DFT results

orthorhombic ordered Zr2PtZn0.75Hg0.25 in Immm, No. 71 by r2SCAN → calculated band gap 0.00 eV
orthorhombic BaF5Pd in Immm, No. 71, under biaxial strain of +1% in the (001) plane by PBEsol → V/N 19.1 Å³ per atom
tetragonal O2S in P42/mbc, No. 135 by r²SCAN+D3(BJ) → V/N 13.7 Å³ per atom; vs expt.: O2S (Aea2): volume 18.45 Å³/atom (143 K, diffraction)
orthorhombic CoFe6Ni in Cmmm, No. 65 by r2SCAN → magnetic moment 2.34 μB per atom
monoclinic CaS2 in C2/c, No. 15 by r2SCAN (remark: doubtful) → average electron effective mass 0.33 mₑ
tetragonal Al4IrRh3 in P4/mmm, No. 123 by HSE06 → N(E) within ~0.2 eV of EF 0.161 states/eV per atom, shear modulus (VRH average) 128.4 GPa, isotropic Young's modulus in the Voigt–Reuss–Hill (VRH) scheme 324.2 GPa, c11 398.0 GPa, c12 142.1 GPa, c13 145.2 GPa
monoclinic Ag2HgSSe3Si in Cm, No. 8 by PBEsol → median energy of optical excitations 3.326 eV
monoclinic C2MgN2Se2 in P21/c, No. 14, at 3 GPa by HSE06+D3 → calculated band gap 3.84 eV
monoclinic Ca2Ga4LaSi4Y in C2/m, No. 12 by PBEsol → lowest zone-center optical phonon frequency (negative if imaginary) 59.47 cm-1
Na2LiSbSe4 in I-4 by HSE06 → V/N 28.0 Å³ per atom
trigonal Cd5SSe5Zn in P3m1, No. 156 by WC (remark: doubtful: it includes the strain energy of another functional's geometry) → enthalpy of formation -0.56 eV per atom
SrHOCl in P63mc, +2.25% biaxial strain in the (11-20) plane, other dimensions held by r2SCAN → calculated band gap 5.53 eV